Computed values

| crystal | space group | system | experiment | theory | remark | result |
|---|---|---|---|---|---|---|
| 1T-HfS₂ | - | -4.5% strain applied along the [112̄0] axis | - | r²SCAN+D3(BJ) | - | lowest optical phonon at the zone centre (negative if imaginary) 155.5 cm⁻¹; mean lattice thermal conductivity at 300 K 15.41 W/(m K); mean lattice thermal conductivity at 300 K with a single isotope of each element 15.54 W/(m K) |
| In₅N₄P | R3m | -2.25% strain applied along the [0001] axis | - | r²SCAN-L | - | density of states within about 0.2 eV of the Fermi level 0.070 states/eV per atom |
| TaNbW3 | I4mm | - | - | r²SCAN+rVV10 | - | density of states within about 0.2 eV of the Fermi level 0.481 states/eV per atom |
| RbCdIrIBr₃Cl₂ | P1 | - | - | r2SCAN meta-GGA | - | theoretical band gap 2.13 eV |
| MgZn₃SeTe₃ | Pmm2 | - | - | B1WC | - | theoretical band gap 2.18 eV |
| TiPt₂Ni | I4̄m2 | - | - | HSE06 hybrid DFT | - | energy of formation -0.80 eV per atom |
| FeIr₄ | I4/m | - | - | DFT (PBEsol) | not the ground state | bulk modulus 321 GPa |
| TaSi₇C₂Ge₆ | Imm2 | - | - | HSE06 hybrid DFT | - | energy of formation 0.52 eV per atom |
| W₂Co₃Al | Cmmm | (001) in-plane biaxial strain of -2.4% | - | HSE06 hybrid DFT | - | volume 11.9 Å³ per atom |
| In₃Al₂As₂Sb₃ | R3m | - | - | optB86b-vdW | doubtful: it includes the strain energy of another functional's geometry | energy of formation -0.12 eV per atom |
| Mg₂Pd₃Sn | P3̄m1 | - | - | OFR2 | - | volume 16.1 Å³ per atom |
| CuAlO₂ | I4̄2d | - | - | DFT-LDA | - | energy of formation -2.12 eV per atom |
| Mo | - | +3% strain applied along the [001] axis | - | r2SCAN meta-GGA | - | resistivity times mean free path, ρλ (in the basal plane) 6.312 10⁻¹⁶ Ω m²; resistivity times mean free path, ρλ (along c) 6.312 10⁻¹⁶ Ω m²; energy relative to the unstrained cell 17.20 meV/atom; uniaxial stress, positive in tension 11.45 GPa |
| CsRb3TeSe | I212121 | - | - | PBEsol+D3(BJ) | - | mean electron mass 0.30 electron masses |
| ZrS | P4/nmm | - | - | rev-vdW-DF2 | doubtful | mean Fermi velocity 4.859 10⁵ m/s |
| Ag₂TlBiCl₆ | R3 | (0001) in-plane biaxial strain of +1% | - | r2SCAN meta-GGA | - | volume 28.5 Å³ per atom |
| CsRb₂At₃ | P3̄m1 | - | - | DFT-LDA | without LO-TO splitting | top optical phonon 90 cm⁻¹ |
| Mg₄Sc₄ZnAg | Cmmm | - | - | SevenNet-l3i5 (machine-learned potential) | doubtful: it relaxed to a cell whose proportions differ from the given one's by over 8% | shear modulus (Hill average) 16.94 GPa; Young's modulus (Hill average) 45.32 GPa; Poisson's ratio (Hill average) 0.338; longitudinal speed of sound in a polycrystal 4.541 km/s; transverse speed of sound in a polycrystal 2.246 km/s; elastic Debye temperature 266.8 K |
| Al2S3 | C2/m | -3% biaxial strain in the (001) plane, other dimensions held | unstrained Al2S3 (P61): band gap 4.1 eV | DD-RSH-CAM | - | theoretical band gap 4.00 eV |
| Be₂Zn₄Se₂Te₃S | Cm | - | - | DFT (PBEsol) | - | volume 22.5 Å³ per atom |
| ScIr₂RhB₂ | Cmmm | - | - | DFT (PBEsol) | - | volume 12.6 Å³ per atom |
| MgHg₄STe₄ | I4̄m2 | (001) in-plane biaxial strain of +0.75% | - | N12 | - | lowest optical phonon at the zone centre (negative if imaginary) 11.22 cm⁻¹ |
| Nb₂TiMo | Fm3̄m | - | - | rSCAN | - | density of states within about 0.2 eV of the Fermi level 1.471 states/eV per atom; mean Fermi velocity 4.452 10⁵ m/s |
| 15R-ZnS | R3m | +1.6% biaxial strain in the (0001) plane | unstrained ZnS (F-43m): highest zone-centre phonon 277 cm⁻¹ (Raman scattering at room temperature) | r2SCAN meta-GGA | without LO-TO splitting | top optical phonon 335 cm⁻¹ |
| YGe2 | P6/mmm | - | - | DFT (PBEsol) | - | lowest optical phonon at the zone centre (negative if imaginary) 48.94 cm⁻¹ |
| ZrAuIn | P63mc | - | - | DFT (PBEsol) | without LO-TO splitting | top optical phonon 189 cm⁻¹ |
| Ca₂Rh₃Mg | R3̄m | - | - | HSE06 hybrid DFT | - | energy of formation -0.47 eV per atom |
| Si₄C₃Ge | P4̄3m | (001) in-plane biaxial strain of +0.5% | - | DFT (PBEsol) | - | theoretical band gap 0.00 eV |
| MoSi₅Sn₆ | P3m1 | - | - | r2SCAN meta-GGA | - | energy of formation 0.40 eV per atom |
| NiPdCu₈In₂ | Immm | - | - | r2SCAN meta-GGA | - | density of states within about 0.4 eV of the Fermi level 0.379 states/eV per atom; highest zone-centre vibration of the computed cell 241.8 cm⁻¹ |
| Rb₂Mg₂PSb | P4mm | - | - | DFT (PBEsol) | doubtful | static permittivity 12.3 |
| Ba₂ZrSnO₆ | Fm3̄m | - | BaZr0.5Sn0.5O3 (alloy, Pm-3m): band gap 4.2 eV (UV-vis diffuse reflectance at room temperature) | GW (G₀W₀@HSE06) | - | theoretical band gap 6.67 eV |